First-principles data

[r2SCAN] PdS2O7 (palladium(II) disulfate) (P21/c), (100) slab, top layer Pd, then half a layer of O and O: computed Eg(surface) = 1.27 eV
[r²SCAN+rVV10] rhodium selenide (RhSe) (Cmcm): first-neighbor distance r(Rh–Se) = 2.43 angstrom
[DD-RSH-CAM] orthorhombic calcium zirconium oxide (Pnma), Ca_Zr center (remark: further charges may be stable): trap level Et − Ev (−1/−2) = 2.08 eV, trap depth Ec − Et (−1/−2) = 4.94 eV
[r2SCAN] Al8C3N4 (R-3m), dilute Si solute (remark: it replaces Al; with a chemical potential of -0.39 eV for the replaced atom): ΔH_sol (elemental solute reference) = -1.85 eV
[r²SCAN with HSE06 band edges] BeZnSn2As4 (I-4), Li on Zn's site, in the growth that favours it most: energy of defect formation with the Fermi level at the gap centre = 0.24 eV
[r²SCAN with HSE06 band edges] CaAlO(BO3) (Ccc2), Be on B's site: N_unpaired (q = +2) = 1, N_unpaired (q = +1) = 0.00, N_unpaired (q = 0) = 1, N_unpaired (q = -1) = 0.00
[r2SCAN] Ba2(O2)F2(001) (C2/m), top layer F, then Ba, from the bulk band edges: electron affinity χ = 1.01 eV
[r²SCAN+rVV10 with HSE06 band edges] molybdenum(VI) oxide-II (P21/m), Ho_Mo center, chemical potentials set by the host's decomposition products: defect formation energy ΔHD,q (q = +3, EF = EV) = 1.16 eV, defect formation energy ΔHD,q (q = +2, EF = EV) = 1.84 eV, defect formation energy ΔHD,q (q = 0, EF = EV) = 3.83 eV, defect formation energy ΔHD,q (q = -1, EF = EV) = 5.82 eV, defect formation energy ΔHD,q (q = -2, EF = EV) = 8.76 eV, defect formation energy ΔHD,q (q = -3, EF = EV) = 10.57 eV
[DD-RSH-CAM] MgTa2Ir3Sb3 (Cc), N on Sb's site, site 4a at 0.27 0.42 0.75: trap level Et − Ev (−2/−3) = 0.67 eV, trap depth Ec − Et (−2/−3) = 0.71 eV, trap level Et − Ev (−3/−4) = 0.97 eV, trap depth Ec − Et (−3/−4) = 0.41 eV
[r²SCAN with HSE06 band edges] Nd(IO3)3 (neodymium iodate) (P21/c), H_i center, chemical potentials set by the host's decomposition products (remark: further charges may be stable): energy of defect formation with the Fermi level at the gap centre = 1.21 eV
[r²SCAN with HSE06 band edges] RhF3 (rhodium trifluoride) (R-3c), Fe_Rh center: N_unpaired (q = 0) = 5
[r²SCAN+U] LaV0.25Ti0.75O3 (Pnma), random alloy: mean atomic volume = 12.5 A^3/atom
[r²SCAN+rVV10] 1T-vanadium diselenide(10-13), top layer Se, then Se, V and Se: work function Φ = 5.68 eV; vs experiment: VSe2 (P-3m1): work function 5 eV (film, 1 layer, 300 K, synchrotron photoemission)
[r²SCAN with HSE06 band edges] CuAuGa2O4 (P-6m2), Cr on Cu's site: ZPL energy for hole capture by the 0 charge state = 0.78 eV, E_rel (h⁺ capture at q = 0) = 0.20 eV, mean energy of the phonons coupled to hole capture by a centre of charge 0 = 76 meV, lower bound on the electron–phonon coupling strength (Huang–Rhys S) for hole capture at defect charge 0 = 2.6, classical barrier for nonradiative hole capture in charge state 0 = 0.42 eV, peak emission energy Eem for hole capture at charge 0 (if radiative) = 0.58 eV
[r²SCAN with HSE06 band edges] DyNbO4 (I41/a), Dy vacancy, in the growth that favours it most (remark: further charges may be stable): defect formation energy ΔHD,q (q = +3, EF = EV) = 3.45 eV, defect formation energy ΔHD,q (q = +1, EF = EV) = 4.96 eV, defect formation energy ΔHD,q (q = 0, EF = EV) = 6.16 eV, defect formation energy ΔHD,q (q = -1, EF = EV) = 7.34 eV, defect formation energy ΔHD,q (q = -2, EF = EV) = 8.61 eV, defect formation energy ΔHD,q (q = -3, EF = EV) = 9.93 eV
[r²SCAN+rVV10] indium aluminum selenide (InAlSe3) (Cmc21): computed Eg (1L) = 1.90 eV, computed minimum vertical band gap of the free-standing layer = 1.91 eV